Calculated properties

GGA-PBEsol predicts that hcp Ta (space group P63/mmc) has a DOS within ~0.2 eV of E$_F$ of 1.240 states/eV per atom and an average electron speed at the Fermi level of 5.137 10⁵ m/s. LDA predicts that LiSrTiH$_6$ (space group No. 216) has a calculated electronic band gap of 0.00 eV. PET-OMAD-S (machine-learned potential) gives ScYN$_2$ (space group No. 12) (remark: without LO-TO splitting) a highest optical phonon frequency at Γ of 612 cm-1. PW91 predicts that KCu2Se2 (space group I4/mmm) has a calculated electronic band gap of 0.00 eV. GGA-PBE gives InCu$_2$AuSn$_2$ (space group No. 107) a ΔH$_f$ of 0.00 eV atom⁻¹. GGA-PBEsol predicts that Ga5AlN6 (space group P3m1) (+2.4% biaxial strain in the (0001) plane) has a strain perpendicular to the (0001) plane of -1.168 %. PBE+U gives CoAu2F8 (space group P21/c) a ΔH$_f$ of -1.68 eV atom⁻¹. PBEsol+U predicts that TiVO$_4$ (space group No. 8) (+2.4% (010) biaxial strain) has a magnetization M of 0.17 μ_B/atom. GGA-PBE predicts that ZrVC$_2$ (space group No. 123) has a V/N of 11.1 Å³/atom. r2SCAN+D3(BJ) predicts that HfPtS$_4$ (space group No. 156) (in the unit cell of HfSnS$_4$) has a calculated electronic band gap of 1.35 eV. PBE0@PBE predicts that SnGe$_2$Si$_3$N$_8$ (space group No. 6) has a calculated direct gap E$_g$,dir of 4.778 eV. GFN1-xTB (tight binding) gives a two-dimensional crystal of ZrTiSe$_4$ (-0.5% equibiaxial in-plane strain) a DOS within ~0.2 eV of E$_F$ of 0.586 states/eV per atom, a strain energy of 0.237 meV/atom and an average in-plane stress (tensile positive) of -0.212 N/m. GGA-PBE predicts that TiSnS$_4$ (space group No. 74) (-0.75% (100) biaxial strain) has a first-shell S bond distance (max.) of 2.626 angstrom and a strain perpendicular to the (100) plane of 0.321 %. r²SCAN predicts that Mg$_8$S$_7$Se (space group No. 156) (+0.5% uniaxial deformation along [0001]) has a harmonic mean of the directional hole effective masses of 0.752 mₑ. GGA-PBEsol predicts that In$_3$AlN$_4$ (space group No. 6) (+2% uniaxial deformation along [100]) has a V/N of 14.2 Å³/atom. r²SCAN gives C40 VSi2 (space group P6222) an elastic modulus C$_{33}$ of 477.7 GPa, an elastic modulus C$_{44}$ of 146.3 GPa, a Voigt-Reuss-Hill Poisson ratio ν$_{VRH}$ of 0.165, a longitudinal wave velocity of the polycrystalline aggregate of 9.249 km s⁻¹, a polycrystalline shear wave velocity of 5.857 km s⁻¹ and a Debye temperature from elastic constants of 826.7 K. In experiments on it, the C33 is 422.3 GPa (experimental value quoted from Chu et al. 1996), the C44 is 135.7 GPa (experimental value quoted from Chu et al. 1996), the Poisson's ratio is 0.167, the longitudinal speed of sound is 8.757 km/s (ultrasonic), the transverse speed of sound is 5.535 km/s (ultrasonic) and the Debye temperature is 665 K (calorimetric, low-temperature specific heat). GGA-PBE gives Al$_5$P$_4$As (space group No. 44) a bulk modulus B of 79 GPa. r²SCAN gives TiW$_3$ (space group No. 12) (+1% uniaxial deformation along [010]) a V/N of 16.0 Å³/atom. optB88-vdW gives HfPtTe4 (space group P2/m) (remark: doubtful: it includes the strain energy of another functional's geometry) a ΔH$_f$ of -0.47 eV atom⁻¹. GFN1-xTB (tight binding) predicts that InB$_4$As$_5$ (space group No. 160) (remark: without LO-TO splitting) has a highest optical phonon frequency at Γ of 726 cm-1. PW91 predicts that VAg3 (space group Pm-3m) (+0.5% uniaxial strain along [111]) has a DOS within ~0.2 eV of E$_F$ of 0.706 states/eV per atom, an average electron speed at the Fermi level of 3.351 10⁵ m/s, a near-E$_F$ spin polarization of 33.16 % and a maximum local spin moment of 2.623 μB. r2SCAN+SOC predicts that TiZrGe (space group No. 63) (+2.4% (001) biaxial strain) has a calculated electronic band gap of 0.00 eV. PW91 gives γ-PtBi$_2$ a DOS within ~0.2 eV of E$_F$ of 0.422 states/eV per atom. GGA-PBE gives W$_2$MoC$_2$Si (space group No. 38) a DOS within ~0.2 eV of E$_F$ of 0.430 states/eV per atom.